First-principles data

AlCu₂Co₂ (Imm2), [100] axis strained uniaxially by -1%
functional: WC
calculated band gap: 0.00 eV

Pt₄GeV (P6̄m2)
functional: PBEsol
volume: 14.8 A^3/atom

Ga₅CoTb (P4/mmm), biaxial ε_∥ = +2.4%, (100) plane
functional: PBE
volume: 18.1 A^3/atom

rock-salt potassium fluoride, pressurized to 12 GPa
functional: PBE
volume: 15.7 A^3/atom
lab value: KF (Fm-3m) at ambient pressure: volume = 19.11 Å³/atom (diffraction)

SnBaP₂O₈ (C2/m), under uniaxial strain of +2.4% in the [001] direction, other dimensions fixed
functional: LDA
remark: doubtful
hole conductivity effective mass (directional harmonic mean): 2.304 m_e

Sc2V (P-6m2)
functional: revPBE
magnetic moment: 0.26 μ_B/atom

SrCaRu2O6 (P4/mmm)
functional: PBEsol
maximum local spin moment: 1.226 μ_B

Ti₂Sc₂O₇ (C2/m), [100] axis strained uniaxially by -0.75%
functional: PBEsol
lowest zone-centre optic mode frequency (negative when imaginary): 94.59 cm-1
average ε_∞: 4.671
n_avg (long-wavelength limit, mean over directions): 2.161

ordered In₀.₂₅Ga₀.₂₅Al₀.₅N (Pm), +3% shear, axes [001] and [010]
functional: HSE06@PBE
calculated band gap: 2.72 eV

WTiCs₂Cl₆ (P3̄m1)
functional: PBE
ΔH_f: -1.33 eV per atom

Ag₃ScC (Pm3̄m)
functional: SCAN
density of electronic states g(E) within roughly 0.2 eV on either side of the Fermi level: 0.749 states/eV per atom

ordered Ga₀.₅Al₁.₅O₃ (R3), biaxial ε_∥ = +2.4%, (0001) plane
functional: PW91
calculated direct band gap: 3.995 eV
lab value: Ga0.5Al1.5O3 (alloy, R-3c): band gap = 7.88 eV (film, XPS energy-loss onset)

Ga₂AlN₃ (Imm2), biaxial ε_∥ = +1%, (001) plane
functional: PET-OMat-S (machine-learned potential)
strain energy per atom: 1.888 meV/atom
direction-averaged in-plane stress σ_ip (positive for tension): 2.626 GPa

BAl₃P₂As₂ (P3m1)
functional: HSE06
calculated band gap: 1.41 eV

Pb₃Y (Pm3̄m)
functional: r²SCAN+SOC
density of electronic states g(E) within roughly 0.2 eV on either side of the Fermi level: 0.540 states/eV per atom
G_Hill: 12.21 GPa
Young's modulus (Voigt–Reuss–Hill average): 34.09 GPa
elastic stiffness coefficient c11: 62.27 GPa
elastic stiffness coefficient c12: 50.53 GPa
elastic stiffness coefficient c44: 19.86 GPa

WVS2Se2 (P3m1)
functional: r²SCAN+rVV10
density of electronic states g(E) within roughly 0.2 eV on either side of the Fermi level: 0.127 states/eV per atom
spin polarization near E_F: -52.68 %
maximum local spin moment: 1.007 μ_B

PbSiGe₂ (Pmm2), [100] axis strained uniaxially by +1.6%
functional: PBE+SOC
calculated band gap: 0.00 eV

FeS (iron monosulfide) (P4/nmm), biaxial ε_∥ = +1.6%, (001) plane
functional: PBE+D3(BJ)
strain along the (001) plane normal: -2.089 %

Sb₂S₃ (diantimony trisulfide), two-dimensional crystal
functional: r²SCAN
EA: 4.08 eV

ScGe₂SbTe₅ (P3m1), biaxial ε_∥ = +3%, (0001) plane
functional: LDA
calculated band gap: 0.28 eV

MgO (P4/mmm)
functional: rev-vdW-DF2
ΔH_f: -2.49 eV per atom
lab value: MgO (periclase, Fm-3m): formation enthalpy = -601.24 kJ/mol, or -3.1157 eV/atom (298.15 K)

LuTaO4 (P2/c)
functional: PBEsol
calculated band gap: 4.21 eV

In3Ga5TeSe7 (Cm), +0.8% biaxial strain in the (100) plane
functional: PBE+D3(BJ)
lattice parameter a: 33.27 angstrom
unit-cell edge length b: 3.932 angstrom
unit-cell edge length c: 6.817 angstrom
crystal density: 5.225 g/cm^3
average nearest-neighbor distance: 2.525 angstrom
min. Te–1NN distance: 2.642 angstrom

CuCsO (Cmcm)
functional: PBEsol
ΔH_f: -1.00 eV per atom

MoTeSe (P3m1)
functional: optB88-vdW
ΔH_f: -0.22 eV per atom

V2CO (R-3m), at 1.5 GPa
functional: PBE
calculated band gap: 0.00 eV

NbTaCN (P3m1), biaxial ε_∥ = -1.2%, (0001) plane
functional: r²SCAN+rVV10
calculated band gap: 0.00 eV

MoHfN₂ (P6̄m2)
functional: MACE-MPA-0 (machine-learned potential)
lowest zone-centre optic mode frequency (negative when imaginary): -78.83 cm-1

Y₄PO₄Cl (P2/m)
functional: MACE-MPA-0 (machine-learned potential)
G_Hill: 52.37 GPa
Young's modulus (Voigt–Reuss–Hill average): 132.5 GPa
Poisson's ratio ν_H in the Hill approximation: 0.265
speed of sound (longitudinal, polycrystalline): 5.895 km/s
polycrystalline transverse sound velocity: 3.332 km/s
θ_D^el: 428.2 K

SnZrSe₄, two-dimensional crystal
functional: MS2
workfunction: 5.96 eV

AlPd₃Pb₂ (R3̄m)
functional: PET-MAD-S 1.6 (machine-learned potential)
bulk modulus B_0: 105 GPa

ordered Cs₀.₅Rb₀.₅CaI₃ (P4/mmm)
functional: PET-OMat-S+D3(BJ) (machine-learned potential)
elastic stiffness coefficient c44: 6.03 GPa